When the Ru2GeSi(100) surface [P21, No. 4] (film 14.4 angstroms in thickness) is calculated with PW91 (remark: doubtful: it includes the strain energy of another functional's geometry), the surface energy is 1.74 J/m². We ran SevenNet-l3i5 (machine-learned potential) on Ca2BaF6 [P-3m1, No. 164] and found that its elastic constant C44 is 36.13 GPa. When a neutral native S interstitial (S_i) in WSSe [P-6m2, No. 187] (24-atom supercell) is calculated with PBEsol, the computed widest gap near the Fermi level is 0.502 eV and the computed gap between filled and empty levels is 0.502 eV. Measurements on WSSe (P3m1) find an optical gap of 1.84 eV (film, 1 layer, photoluminescence band centre). When a neutral Se-on-S antisite defect (Se_S) (site 3 of 3) in Mo4Se4TeS3 [Cm, No. 8] (supercell size: 24 atoms, reference: pure elements) is calculated with r²SCAN+D3(BJ)-ATM, the formation energy is 0.50 eV.